At the MS-B86bl level, Rh5Co intermetallic in No. 10 (ferromagnetic alignment) shows a highest spin moment of any atom of 1.905 μB. According to HSE06 hybrid DFT, RbLiCoSe2 in I-4m2 (on the lattice of RbLiCdSe2) has a highest spin moment of any atom of 2.599 μB. According to HSE06 hybrid DFT, Nd2S2Te in No. 139 has a highest spin moment of any atom of 2.872 μB. At the PBEsol+SOC level, MgNiO2 (magnesium nickel oxide) in No. 47 shows a highest spin moment of any atom of 1.252 μB and a magnitude of the largest atomic orbital magnetic moment of 0.128 μB. According to Hartree-Fock, RbTiSe2 (rubidium titanium selenide) in No. 15 has a highest spin moment of any atom of 1.123 μB. According to HSE06 hybrid DFT, BaLuCuFeO5 in No. 99 (uniaxial [110] strain of +1.5%) (remark: not the ground state) has a highest spin moment of any atom of 4.139 μB. At the HSE06 hybrid DFT level, Rb3CrO4 (rubidium chromium oxide) in No. 121 (cell parameters taken from K3CrO4) shows a highest spin moment of any atom of 0.942 μB. At the TASK level, CoFCl in No. 11 (ferromagnetic alignment) shows a highest spin moment of any atom of 2.680 μB. At the EV93 level, ZnCoO2 (zinc cobalt oxide) in No. 47 shows a highest spin moment of any atom of 2.448 μB. According to PBEsol+SOC, Pb2CoTeO6 in R-3 (+3.6% uniaxial strain along [0001]) has a highest spin moment of any atom of 2.573 μB and a magnitude of the largest atomic orbital magnetic moment of 0.205 μB. As measured, Pb2CoTeO6 (P21/c) has an ordered moment of 2.43 μB (for Co, at 5 K, by neutron diffraction, on a powder). At the rVV10 level, Mg2MnIBr5 in Cm (spins alternating (110) planes) shows a highest spin moment of any atom of 4.490 μB and an E − E_FM (FM-initialized reference) of -1.53 meV per Mn atom. According to HSE06 hybrid DFT, Hf2FeN (hafnium iron nitride) in No. 160 has a highest spin moment of any atom of 2.488 μB. At the PBEsol+U+SOC level, plutonium(III) oxysulfide (Pu2O2S) in No. 164 (uniaxial [0001] strain of +1.6%) shows a highest spin moment of any atom of 4.708 μB and a magnitude of the largest atomic orbital magnetic moment of 3.519 μB. According to SOGGA11-X, Ag2MnF6 (silver manganese fluoride) in No. 12 has a highest spin moment of any atom of 3.014 μB. At the DFT (PBEsol) level, AgFeClBr3 in No. 1 shows a highest spin moment of any atom of 3.612 μB. According to TASK, nickel germanate (Ni2GeO4) in No. 227 has a highest spin moment of any atom of 1.721 μB. When it is measured, the ordered moment is 2.2 μB (cubic, for Ni, 4.2 K). According to mBEEF, Rb2NaFeBr6 (rubidium sodium iron bromide) in No. 225 (remark: not the ground state) has a highest spin moment of any atom of 3.952 μB. According to HSE06 hybrid DFT, KCdCrBr6 in P312 has a highest spin moment of any atom of 3.021 μB. At the r2SCAN+D4 level, C16H28CuN2O2 in No. 15 ((100) biaxial strain, ε_∥ = -2.25%, ε_⊥ = 0) shows a highest spin moment of any atom of 0.614 μB. According to DFT (PBEsol), NiGeF4 in No. 15 has a highest spin moment of any atom of 1.655 μB. According to r2SCAN meta-GGA, Ca2AlCrF10 (calcium aluminum chromium fluoride) in No. 2 (at 6 GPa) has a highest spin moment of any atom of 2.844 μB. At the HSE06+D3(BJ) level, C20H16Br4FeS8Se8 in P-1 (-0.5% uniaxial strain along [010]) shows a highest spin moment of any atom of 4.027 μB. According to HSE06 hybrid DFT, NaMnVF6 (sodium manganese vanadium fluoride) in No. 149 has a highest spin moment of any atom of 4.646 μB. According to N12-SX, C12H12Br2Cl2CuN2 in No. 2 ((001) in-plane biaxial strain of -1.5%) has a highest spin moment of any atom of 0.599 μB. According to WC, CuMnO2 (copper manganese oxide) in No. 2 (uniaxial [100] strain of +1%) has a highest spin moment of any atom of 3.454 μB. Measurements on unstrained CuMnO2 (triclinic, magnetically ordered, P-1) find an ordered moment of 3.05 μB (powder, for Mn, earlier neutron diffraction). At the HSE06 hybrid DFT level, K2FeRuO6 (potassium iron ruthenium oxide) in No. 160 (uniaxial [0001] strain of -1.5%) shows a highest spin moment of any atom of 1.905 μB. According to HSE06 hybrid DFT, copper metavanadate (CuV2O6) in No. 2 ((001) in-plane biaxial strain of -0.8%) has a highest spin moment of any atom of 0.768 μB, an E(ε) − E(0) of 0.620 meV per atom and an average in-plane stress (tensile positive) of -0.901 GPa. Measurements on CuV2O6 (P-1) find an ordered moment of 0.72 μB (for Cu, assuming one of two possible magnetic structures, extrapolated to 0 K, by neutron diffraction, on a powder). At the B3LYP level, BaOsF6 (barium osmium fluoride) in No. 166 (at 10 GPa) shows a highest spin moment of any atom of 1.018 μB. According to r2SCAN+rVV10, TlCrF6 (thallium chromium fluoride) in No. 148 ((0001) biaxial strain, ε_∥ = +1.5%, ε_⊥ = 0) has a highest spin moment of any atom of 2.531 μB, an orbital magnetic moment of the most magnetic element of -0.029 μB, an E(ε) − E(0) of 1.393 meV per atom and an average in-plane stress (tensile positive) of 1.044 GPa. At the PBEsol+U level, Cu2MnHfS4 (copper manganese hafnium sulfide) in No. 42 shows a highest spin moment of any atom of 4.461 μB. According to HSE06 hybrid DFT, ZrVS3Se in No. 6 (uniaxial [010] strain of -0.75%) has a highest spin moment of any atom of 1.163 μB. According to MVS, C12H24MnN6O2S4 in No. 14 (at 4 GPa) has a highest spin moment of any atom of 4.465 μB.